Simulation summary

## orthorhombic CdCoCu4O6 (Pmm2, no. 25)
GGA-PBEsol results
remark: not the ground state; doubtful
unit-cell edge length a: 3.887 Å
cell length c: 3.424 Å
⟨d⟩ from the Co site to its 6 NNs: 2.172 Å

## Rb3ClI2 (Immm)
r2SCAN meta-GGA results
unit-cell edge length a: 5.007 Å
lattice parameter b: 7.202 Å
cell length c: 15.20 Å
density ρ: 3.305 g cm⁻³
mean distance to the closest neighbouring atom: 3.490 Å
mean interatomic distance between iodine and its 6 nearest neighbouring atoms: 3.650 Å

## orthorhombic PbGe3Si (Imm2, no. 44), ε_[010] = +3%, uniaxial
r2SCAN meta-GGA results
unit-cell edge length a: 4.114 Å
lattice parameter b: 4.262 Å
cell length c: 29.45 Å
density ρ: 5.829 g cm⁻³
mean distance to the closest neighbouring atom: 2.518 Å
minimum first-shell distance around Ge: 2.481 Å

## monoclinic LaSc5O9 (Cm, no. 8), ε_[010] = -1.6%, uniaxial
r2SCAN meta-GGA results
unit-cell edge length a: 13.88 Å
lattice parameter b: 3.210 Å
cell length c: 8.194 Å
density ρ: 4.710 g cm⁻³
mean distance to the closest neighbouring atom: 2.095 Å
minimum first-shell distance around La: 2.275 Å

## monoclinic KAgO2 (C2/c, no. 15), (001)-plane biaxial strain: +1%
r2SCAN meta-GGA results
unit-cell edge length a: 6.820 Å
lattice parameter b: 8.598 Å
cell length c: 5.792 Å
density ρ: 3.717 g cm⁻³
mean distance to the closest neighbouring atom: 2.174 Å
minimum first-shell distance around K: 2.691 Å

## Sc2CoIn (Cmmm)
GGA-PBEsol results
remark: doubtful: the k-mesh, or the interpolation on it, may be too coarse
unit-cell edge length a: 4.408 Å
lattice parameter b: 4.409 Å
cell length c: 7.502 Å
mean interatomic distance between indium and its 12 nearest neighbouring atoms: 3.133 Å

## tetragonal TmBi2O4Br (P4/mmm, no. 123)
GGA-PBEsol results
unit-cell edge length a: 3.845 Å
cell length c: 9.103 Å
density ρ: 9.016 g cm⁻³
mean distance to the closest neighbouring atom: 2.392 Å
minimum first-shell distance around O: 2.227 Å
d_max from O to its first coordination shell: 2.354 Å
measured: a = 3.853, c = 9.137 Å (powder X-ray diffraction)

## body-centered tetragonal zinc oxide, ε_[001] = +1.6%, uniaxial
r2SCAN meta-GGA results
unit-cell edge length a: 5.487 Å
cell length c: 3.304 Å
density ρ: 5.434 g cm⁻³
mean distance to the closest neighbouring atom: 1.947 Å
minimum first-shell distance around Zn: 1.947 Å
d_max from Zn to its first coordination shell: 2.015 Å
measured: unstrained ZnO (hexagonal, P63mc): density 5606 kg/m³, or 5.606 g/cm³ (293 K)

## tetragonal Rb2GeCl5Br (I4mm, no. 107)
HSE06 hybrid DFT results
unit-cell edge length a: 7.262 Å
cell length c: 10.22 Å
density ρ: 3.085 g cm⁻³
mean distance to the closest neighbouring atom: 2.616 Å
mean interatomic distance between rubidium and its 12 nearest neighbouring atoms: 3.633 Å

## monoclinic RbAgO2 (C2/c, no. 15)
r2SCAN meta-GGA results
unit-cell edge length a: 6.948 Å
lattice parameter b: 9.148 Å
cell length c: 5.805 Å
density ρ: 4.270 g cm⁻³
mean distance to the closest neighbouring atom: 2.213 Å
cell angle beta (conventional cell): 108.2 °

## CuPt-type In0.5Al0.5P, ε_[0001] = +2%, uniaxial
r2SCAN meta-GGA results
unit-cell edge length a: 4.001 Å
cell length c: 20.12 Å
density ρ: 3.639 g cm⁻³
mean distance to the closest neighbouring atom: 2.425 Å
minimum first-shell distance around In: 2.514 Å
d_max from In to its first coordination shell: 2.586 Å

## Hf6PtAl2 (P-62m), at 2 GPa
r2SCAN meta-GGA results
unit-cell edge length a: 7.880 Å
cell length c: 3.319 Å
density ρ: 12.28 g cm⁻³
mean distance to the closest neighbouring atom: 2.818 Å
minimum first-shell distance around Pt: 2.685 Å
d_max from Pt to its first coordination shell: 2.685 Å
measured: Hf6PtAl2 (P-62m) at ambient pressure: a = 7.905, c = 3.344 Å (polycrystal, X-ray powder diffraction)

## MoVS2Se2 (P3m1), at 4 GPa
r2SCAN+D3(BJ) results
unit-cell edge length a: 3.200 Å
cell length c: 11.95 Å
density ρ: 5.782 g cm⁻³
mean distance to the closest neighbouring atom: 2.402 Å
minimum first-shell distance around Se: 2.465 Å
d_max from Se to its first coordination shell: 2.506 Å

## triclinic Bi3SbS4Br4 (P1, no. 1)
r2SCAN+D3(BJ) results
unit-cell edge length a: 6.364 Å
lattice parameter b: 7.317 Å
cell length c: 7.979 Å
density ρ: 5.936 g cm⁻³
mean distance to the closest neighbouring atom: 2.710 Å
minimum first-shell distance around Sb: 2.474 Å

## tetragonal Fe2Co3Ni (P4mm, no. 99)
r2SCAN meta-GGA results
unit-cell edge length a: 2.469 Å
cell length c: 10.92 Å
density ρ: 8.658 g cm⁻³
mean distance to the closest neighbouring atom: 2.465 Å

## rhombohedral Te2Se (R3m, no. 160), at p = 1.5 GPa
r2SCAN+D3(BJ) results
unit-cell edge length a: 4.021 Å
cell length c: 18.89 Å
density ρ: 6.295 g cm⁻³
mean distance to the closest neighbouring atom: 2.882 Å
minimum first-shell distance around Te: 2.830 Å
d_max from Te to its first coordination shell: 2.986 Å

## α-potassium bifluoride
GGA-PBEsol results
unit-cell edge length a: 5.616 Å
cell length c: 6.733 Å
density ρ: 2.443 g cm⁻³
mean distance to the closest neighbouring atom: 1.544 Å
measured: a = 5.681, c = 6.824 Å (tetragonal), density 2.37 g/cm³ (tetragonal, 298 K)

## orthorhombic MgCd3Se2Te2 (Cmm2, no. 35)
r2SCAN meta-GGA results
unit-cell edge length a: 8.933 Å
lattice parameter b: 8.940 Å
cell length c: 6.290 Å
density ρ: 5.122 g cm⁻³
mean distance to the closest neighbouring atom: 2.676 Å

## tetragonal perovskite SnTiO3
r2SCAN meta-GGA results
unit-cell edge length a: 3.805 Å
density ρ: 5.374 g cm⁻³
mean distance to the closest neighbouring atom: 1.946 Å
mean interatomic distance between tin and its 8 nearest neighbouring atoms: 2.593 Å

## rhombohedral Ga3Al2PAs4 (R3m, no. 160)
HSE06 hybrid DFT results
unit-cell edge length a: 3.987 Å
cell length c: 48.85 Å
density ρ: 4.398 g cm⁻³
mean distance to the closest neighbouring atom: 2.429 Å
minimum first-shell distance around Al: 2.446 Å
d_max from Al to its first coordination shell: 2.461 Å

## tetragonal NbPd2Al (P4/mmm, no. 123)
r2SCAN meta-GGA results
unit-cell edge length a: 2.863 Å
cell length c: 7.360 Å
density ρ: 9.159 g cm⁻³
mean distance to the closest neighbouring atom: 2.654 Å

## cubic Au3VSe4 (P-43m, no. 215)
r2SCAN meta-GGA results
unit-cell edge length a: 6.013 Å
density ρ: 7.315 g cm⁻³
mean distance to the closest neighbouring atom: 2.469 Å

## monoclinic CdZn3Se2Te2 (Cm, no. 8)
HSE06 hybrid DFT results
unit-cell edge length a: 15.79 Å
lattice parameter b: 4.260 Å
cell length c: 7.396 Å
density ρ: 5.447 g cm⁻³
mean distance to the closest neighbouring atom: 2.540 Å
cell angle beta (conventional cell): 117.8 °

## Eu2O2Se (P-3m1), -3% uniaxial strain along [11-20]
GGA-PBEsol results
unit-cell edge length a: 3.877 Å
cell length c: 6.990 Å
density ρ: 7.744 g cm⁻³
mean distance to the closest neighbouring atom: 2.421 Å
minimum first-shell distance around Eu: 2.277 Å
d_max from Eu to its first coordination shell: 2.337 Å
measured: unstrained Eu2O2Se (P-3m1): a = 3.902 Å (single crystal, 100 K, single-crystal X-ray diffraction)